Within HISS, Sb on the S site (Sb(S)) in HgCd2STe2 in I-4m2 (1 in 5) is found to have a calculated largest Eg near the Fermi energy of 0.437 eV, a calculated energy of the lowest unoccupied state relative to the highest occupied state of 0.437 eV, a total spin moment per cell of 1 Bohr magnetons and a maximum atom-resolved spin moment of 0.366 Bohr magnetons.
Within HSE, Nb on the Ta site (Nb(Ta)) (site 2 of 2) in V2Ta2SrO11 in Cm (1 in 4) is found to have a calculated largest Eg near the Fermi energy of 4.043 eV and a calculated energy of the lowest unoccupied state relative to the highest occupied state of 4.043 eV.
Y3NO3 in R-3m was studied in vdW-DF-cx, where its calculated largest Eg near the Fermi energy equals 2.079 eV and its calculated energy of the lowest unoccupied state relative to the highest occupied state equals 2.079 eV.
Nb2S9 in P-1 was studied in TASK, where its calculated largest Eg near the Fermi energy equals 1.606 eV and its calculated energy of the lowest unoccupied state relative to the highest occupied state equals 1.606 eV.
Within MS2, Pb2ZrTiO6 in Cm is found to have a calculated largest Eg near the Fermi energy of 2.908 eV and a calculated energy of the lowest unoccupied state relative to the highest occupied state of 2.908 eV.
As measured, undoped C (graphite, P63/mmc) has a band gap of 0.0 eV (0 K). Substitutional Al (Al(C)) (site 1 of 2) in hexagonal graphite (carbon) (1 in 48) was studied in HSE, where its calculated largest Eg near the Fermi energy equals 0.414 eV and its calculated energy of the lowest unoccupied state relative to the highest occupied state equals 0.000 eV.
Within DD-r2SCANH, Zn substituting for V in MgVO3 in Cmcm (25% Zn) (remark: doubtful) is found to have a calculated largest Eg near the Fermi energy of 4.076 eV.
VAg3S3Se in R3m was studied in GGA-PBEsol, where its calculated largest Eg near the Fermi energy equals 0.689 eV and its calculated energy of the lowest unoccupied state relative to the highest occupied state equals 0.689 eV.
Experimentally, As2S5 (amorphous) has an optical gap of 2.2 eV (optical absorption edge). Within GW (G0W0@r2SCAN), arsenic pentasulfide (As2S5) in C2/c is found to have a calculated largest Eg near the Fermi energy of 2.360 eV and a calculated energy of the lowest unoccupied state relative to the highest occupied state of 2.360 eV.
Within GGA-PBEsol, Al8Ga8ON15 in R3m is found to have a calculated largest Eg near the Fermi energy of 2.061 eV and a calculated energy of the lowest unoccupied state relative to the highest occupied state of 0.000 eV.
A neutral S vacancy (site 1 of 2) in CsRbNa2S2 in P4mm (48-atom cell) was studied in DD-r2SCANH, where its calculated largest Eg near the Fermi energy equals 2.494 eV and its calculated energy of the lowest unoccupied state relative to the highest occupied state equals 2.372 eV.
AgHg2AlTe4 in I-42m was studied in mBEEF, where its calculated largest Eg near the Fermi energy equals 0.346 eV and its calculated energy of the lowest unoccupied state relative to the highest occupied state equals 0.346 eV.
Experimentally, BaAl2O4 (P63) has an optical gap of 6.5 eV (roughly, at 10 K, by ultraviolet excitation spectroscopy, on a powder). Zr on the Al site (Zr(Al)) in paraelectric barium aluminate (1 in 12) was studied in HSE, where its calculated largest Eg near the Fermi energy equals 4.018 eV, its calculated energy of the lowest unoccupied state relative to the highest occupied state equals 1.089 eV, its total spin moment per cell equals 1 Bohr magnetons and its maximum atom-resolved spin moment equals 0.058 Bohr magnetons.
Experimentally, ZnCu2I4 (I-42m) has a band gap of 3.1 eV (film, optical absorption). ZnCu2I4 in P-42m was studied in RS-DDH, where its calculated largest Eg near the Fermi energy equals 3.071 eV and its calculated energy of the lowest unoccupied state relative to the highest occupied state equals 3.071 eV.
Cd3MgS4 in P-4m2 was studied in r2SCAN+D4, where its calculated largest Eg near the Fermi energy equals 1.997 eV and its calculated energy of the lowest unoccupied state relative to the highest occupied state equals 1.997 eV.
Sn4S3Se4Te in Pm was studied in HSE06+D3(BJ), where its calculated largest Eg near the Fermi energy equals 0.268 eV and its calculated energy of the lowest unoccupied state relative to the highest occupied state equals 0.268 eV.